Calculated properties

We ran r2SCAN+rVV10 on the (100) facet of GeSeS in P2₁/c, #14 and found that its E_surf is 0.1 J/m2.
When HgC₃N₂H₆Cl₂ in Fddd, #70 is calculated with r2SCAN+rVV10, the modulus of elasticity in shear is 11 GPa and the Young modulus is 27 GPa.
We ran DFT-r2SCAN on LiMoN2 in P63/mmc and found that its heat of formation is -0.7 eV/atom. In the lab, LiMoN2 (R3) shows a formation enthalpy of -390 kJ/mol (high-temperature calorimetry).
We ran DFT-r2SCAN on the (310) facet of Hf₅O₂ in C2/c, #15 and found that its E_surf is 2.1 J/m2.